Computed values

Zr3HfSe8 in P-4m2 / GGA-PBEsol / volume 23 Å³ per atom
L12 ScAl3 in Pm-3m / GGA-PBEsol / volume 17 Å³ per atom
Mg4PCl5 in P-62m / PET-OMAD-S (machine-learned potential) / lowest optical phonon at the zone centre (negative if imaginary) 63.67 cm⁻¹
cubic perovskite LaAlO$_3$ / PET-MAD-S 1.6 (machine-learned potential) (remark: without LO-TO splitting) / top optical phonon 654 cm⁻¹
PtNiCu$_2$ in C2/m, no. 12 / GGA-PBE / energy of formation -0.1 eV per atom
InGa$_2$AlO$_6$ in R3, no. 146 / DFT-LDA / volume 10 Å³ per atom
Sc$_2$HfCoB$_4$ in C2/m, no. 12 / GGA-PBE / largest spin moment on one atom 0.000 μB
K$_2$CuSbCl$_6$ in Fm$\bar{3}$m, no. 225 / GGA-PBEsol / lattice constant a 10.14 Å / density 3.035 g/cm³ / mean distance to the nearest neighbour 2.685 Å
In$_2$PAs in P$\bar{4}$m2, no. 115 / r²SCAN (remark: without LO-TO splitting) / top optical phonon 298 cm⁻¹
rock salt SnSe / r²SCAN / longitudinal speed of sound in a polycrystal 4.022 km/s / transverse speed of sound in a polycrystal 2.321 km/s / elastic Debye temperature 255.4 K [experimental value: SnSe (Pnma): transverse speed of sound = 1250 m/s (ultrasonic pulse echo); SnSe (orthorhombic Pnma): Debye temperature = 206 K (single crystal, calorimetric, heat capacity); SnSe (α, Pnma): longitudinal speed of sound = 2.717 km/s]
InGaAl2SbAs3 in Pm, at 1 GPa / PET-OMAD-S (machine-learned potential) / volume 25 Å³ per atom
dolomite-type CaB$_2$SnO$_6$, at a pressure of 4 GPa / GGA-PBE / mean electron mass 0.72 electron masses
MnAg$_2$Sn in Fm$\bar{3}$m, no. 225, same cell size and shape as MnRh$_2$Sn / GGA-PBEsol / density of states within about 0.2 eV of the Fermi level 0.384 states/eV per atom / mean Fermi velocity 6.446 10⁵ m/s / spin polarisation near the Fermi level -35.98 % / largest spin moment on one atom 3.545 μB
Sr2YRuO6 in R-3 / GGA-PBE / energy of formation -2.5 eV per atom
TlGaAl$_2$Sb$_4$ in P$\bar{4}$m2, no. 115 / GGA-PBE / lowest optical phonon at the zone centre (negative if imaginary) 28.82 cm⁻¹
HfZrGe2O8 in I-4 / SevenNet-0 (machine-learned potential) / elastic constant C44 66.28 GPa / Poisson's ratio (Hill average) 0.331 / longitudinal speed of sound in a polycrystal 6.689 km/s / transverse speed of sound in a polycrystal 3.365 km/s / elastic Debye temperature 510.1 K
HfSTe in P3m1, -2% uniaxial strain along [11-20] / PBE+D3(BJ) / mean transverse strain 0.374 %
Sr4As2O in I4/mmm / HSE / calculated smallest direct gap 1.906 eV
MoRuSi in F-43m / MACE-MPA-0 (machine-learned potential) (remark: without LO-TO splitting) / top optical phonon 281 cm⁻¹
cubic GaP / HSEsol / calculated smallest direct gap 2.723 eV [experimental value: smallest direct gap = 2.8 eV]
GeSiO$_4$ in C222$_1$, no. 20 / HSE06@PBE / calculated band gap 6.3 eV
Zn$_2$SbI in P$\bar{6}$m2, no. 187, at a pressure of 0.5 GPa / GGA-PBE / density of states at the Fermi level 0.301 states/eV per atom / mean Fermi velocity 6.410 10⁵ m/s
Mn$_3$S$_2$Se in I$\bar{4}$m2, no. 119, (001)-plane biaxial strain: -2.4% / GGA-PBE (remark: not the ground state) / density of states within about 0.2 eV of the Fermi level 0.346 states/eV per atom / spin polarisation near the Fermi level -30.47 % / largest spin moment on one atom 4.344 μB / energy relative to the unstrained cell 4.063 meV/atom / mean in-plane stress, positive in tension -1.033 GPa
ScLaO$_3$ in C2/c, no. 15 / GGA-PBEsol (remark: doubtful) / mean electron mass 1.22 electron masses
Si$_3$Ge$_5$ in P3m1, no. 156 / SCAN / calculated band gap 0.5 eV
Al$_4$GaN$_5$ in R3m, no. 160 / GGA-PBEsol / lattice constant a 3.113 Å / lattice constant c 38.12 Å / density 3.858 g/cm³ / mean distance to the nearest neighbour 1.898 Å / shortest distance from Ga to its first shell of neighbours 1.925 Å / longest distance from Ga to its first shell of neighbours 1.954 Å
Hg$_2$SSe in R$\bar{3}$m, no. 166 / GGA-PBEsol / energy of formation -0.1 eV per atom
MoCo3Si8 in Cmmm / SevenNet-0 (machine-learned potential) (remark: doubtful: it relaxed to a cell whose proportions differ from the given one's by over 8%) / shear modulus (Hill average) 20.12 GPa / Young's modulus (Hill average) 58.09 GPa
CdIn2SnO6 in P-3m1 / MACE-MPA-0+D3(BJ) (machine-learned potential) / shear modulus (Hill average) 31.45 GPa / Young's modulus (Hill average) 88.07 GPa / elastic constant C11 181.4 GPa / elastic constant C12 123.5 GPa / elastic constant C13 124.9 GPa / elastic constant C33 220.0 GPa
NbN in Fm$\bar{3}$m, no. 225, at a pressure of 8 GPa / GGA-PBE / lattice constant a 4.382 Å / density 8.438 g/cm³ / mean distance to the nearest neighbour 2.191 Å / shortest distance from N to its first shell of neighbours 2.191 Å / longest distance from N to its first shell of neighbours 2.191 Å / change in volume -2.426 % [experimental value: NbN (Fm-3m) at ambient pressure: a = 4.379 Å (diffraction); NbN (fcc, Fm-3m) at ambient pressure: density = 8.4 g/cm³ (298 K)]
GaAlN$_2$ in P3m1, no. 156 / SevenNet-l3i5 (machine-learned potential) / energy of formation -1.0 eV per atom
Hf$_3$Cr$_2$Sn$_6$ in Pmmn, no. 59 / GGA-PBE / net moment 0.5 μB per atom